Simulation summary

formula  space group  case  method  remark  result  lab value
alpha-trititanium pentoxide  -  -  HSE06  -  net magnetic moment 0.25 μB/atom  -
LiSbSe₂  -  Sn on the Sb site in a sheet, 12.5% Sn-doped, at an in-plane biaxial strain of +1%  TPSS  doubtful  work function 4.62 eV  -
KLaHf₂O₆  I4̄2m, tetragonal  -  HSE06  -  theoretical band gap 5.74 eV  -
(010) marcasite-type osmium diphosphide surface  -  5.9 Å thick film  HSE06  -  ionization energy 5.60 eV  -
(100) TiMoN surface  I4̄m2, tetragonal  4.2 Å thick film  optB88-vdW  -  work function 3.83 eV  -
(112̄0) GaAlSb₂ surface  R3m, rhombohedral  8.7 Å thick film  HSE06@PBE  -  electron affinity 3.79 eV  -
ruthenium metal (Ru)  -  (101̄0) surface, 14.0 Å thick film  PW91  -  work function 4.86 eV  work function = 4.6 eV (single crystal, (10-10) face, recommended from several methods)
Li₄Cl₃Br  C2/m, monoclinic  -  PBEsol  -  bulk modulus 33 GPa  -
Hf₅CP₃N  Cm, monoclinic  -  LAK  -  theoretical band gap 0.00 eV  -
tetragonal hafnium dioxide  -  neutral O vacancy, Hf-rich case, periodic cell with 24 atoms  PET-OMat-S (machine-learned potential)  -  formation energy 0.94 eV  -
B20 nickel monosilicide  P2₁3, cubic  Pt on the Ni site, 1-in-16 replacement  r2SCAN  -  substitution energy 0.43 eV  -
(010) IrNiSi₂ surface  Pmc2₁, orthorhombic  6.0 Å thick film  PBE  -  density of states within about 0.2 eV of the Fermi level 0.635 states/eV per atom  -
(001) ZrVP surface  Pnma, orthorhombic  15.6 Å thick film  PBEsol  -  mean distance to the nearest neighbour 2.486 Å; distance between the film's outermost nuclei 14.21 Å; shortest distance between two atoms 2.393 Å  -
Ti2GaAl  P4/mmm  (110) surface, 4.0 Å film  PBE  -  surface energy 1.60 J/m2  -
corundum (aluminium oxide)  -  N on the O site, 1-in-24 replacement  PBE  -  net spin moment of the cell 1 μB; largest spin moment on one atom 0.512 μB  -
HfNbGe₂O₈  P422, tetragonal  -  MACE-MPA-0 (machine-learned potential)  -  volume 10.3 Å³/atom  -
rock-salt calcium sulphide  Fm3̄m, cubic  -  r2SCAN  -  longitudinal speed of sound in a polycrystal 6.801 km/s; transverse speed of sound in a polycrystal 4.122 km/s; elastic Debye temperature 475.8 K  -
In2TeSe  P4/mmm  -  PBE  -  volume 28.6 Å³/atom  -
(100) Zn₅Se₄Te surface  I4̄m2, tetragonal  8.1 Å thick film  PBEsol  -  surface energy 0.38 J/m2  -
TaWCN  Pmm2, orthorhombic  neutral N vacancy, pure-element reservoirs, 32-atom supercell  r2SCAN  doubtful: it includes the strain energy of another functional's geometry  formation energy 4.47 eV  -
TaNb3N4  P-6m2  -  rev-vdW-DF2  -  density of states within about 0.4 eV of the Fermi level 0.109 states/eV per atom  -
BAs  Fmm2  sheet, 1 layer  rVV10  -  mean distance to the nearest neighbour 1.969 Å; height between the outermost atoms 0.000 Å; lattice constant a 3.410 Å  -
(110) Cd₂SSe surface  P4/mmm, tetragonal  11.0 Å thick film  revPBE  -  electron affinity 4.83 eV  -
HfMoC  Pnma, orthorhombic  -  AM05  -  density of states within about 0.4 eV of the Fermi level 0.538 states/eV per atom  -
Hf₄C₃N  Pm3̄m, cubic  -  optB86b-vdW  -  theoretical band gap 0.00 eV  -
2H-tungsten telluride  -  two-dimensional (2D) nanosheet, 3L  HSE06@PBE  -  ionization energy 4.74 eV  -
C  R-3m  sheet, 1 layer  SCAN  doubtful  work function 4.28 eV  C (monolayer graphene, P63/mmc): work function = 4.62 eV (monolayer, photoemission low kinetic energy cutoff)
(112̄0) RuRh surface  R3̄m, rhombohedral  5.4 Å thick film  r2SCAN  doubtful: it includes the strain energy of another functional's geometry  surface energy 2.82 J/m2  -
Ga₂Al₂SnO₈  C2/m, monoclinic  -  MACE-MPA-0 (machine-learned potential)  -  bulk modulus 145 GPa  -
GeO2  -  (101) film, about 7 Å thick  PBEsol  -  lattice constant a 4.428 Å; lattice constant b 5.284 Å; mean distance to the nearest neighbour 1.785 Å; height between the outermost atoms 6.734 Å  -
cesium hexabromoselenate (Cs₂SeBr₆)  Fm3̄m, cubic  (111) surface, 12.3 Å thick film  r2SCAN  -  mean distance to the nearest neighbour 2.858 Å; distance between the film's outermost nuclei 9.294 Å; shortest distance between two atoms 2.583 Å  -
WMoS3Se  R3m  Br substituting for Se, under -1.5% of biaxial strain in the (0001) plane (on the ordered crystal's own axes), 1 in 4  rev-vdW-DF2  -  substitution energy 1.12 eV  -